Calculated properties

1. Na5SiP3 (P2_1/c, #14): DFT-HSE06 theoretical energy band gap 2.04 eV
2. Ag2MgSnS4 (P-42m, #111): DFT-HSE06 theoretical energy band gap 1.59 eV
3. Rb2HgSn (Cmcm, #63): DFT-r2SCAN theoretical energy band gap 0.36 eV
4. Ag4Hg3Sn2Se9 (P1, #1): DFT-HSE06 theoretical energy band gap 1.00 eV
5. Bi2SiO5 (Cmc21): DFT-HSE06 theoretical energy band gap 4.02 eV
6. Bi4O5S (P-1, #2): r2SCAN+rVV10 theoretical energy band gap 1.48 eV
7. Ni2TaO4 (P2/m, #10): r2SCAN+U theoretical energy band gap 0.70 eV
8. SrY2O4 (P-6, #174): DFT-r2SCAN theoretical energy band gap 3.83 eV [experiment: SrY2O4 (Pnma): band gap 6.1 eV (vacuum-ultraviolet reflectance)]
9. Ag5Fe3F14 (R-3m, #166): DFT-HSE06 theoretical energy band gap 2.23 eV
10. Zr2W3B3 (P2_1/m, #11): DFT-r2SCAN theoretical energy band gap 0.00 eV
11. Al3C2 (P3m1, #156), no spin: DFT-r2SCAN theoretical energy band gap 0.00 eV
12. Y2Cu2O5 (I41/amd): DFT-HSE06 theoretical energy band gap 2.10 eV